Computed values

iridium, at p = 1.5 GPa; RPBE; volume: 15 Å³ per atom; vs experimental value: Ir (Fm-3m) at ambient pressure: volume 14.15 Å³/atom (diffraction)